Computed values

Compound, Symmetry, Case, Method, Result, measured
Lu2TaN3O, Immm, -, HISS, wavenumber of the lowest-lying optical phonon at the Brillouin zone centre (negative if imaginary) -242.7 cm-1, -
Ta3AgAu2Zn6, Cmmm, -, hybrid DFT (HSE06), computed VBM–CBM gap 0.00 eV, -
Zn3PrBi2, P-3m1, +2.4% (0001) biaxial strain, DFT (PBEsol), atomic volume 23.1 Å³/atom, -
KO, Cmce, -, DFT (LDA), atomic volume 17.3 Å³/atom, volume = 19.10 Å³/atom (diffraction)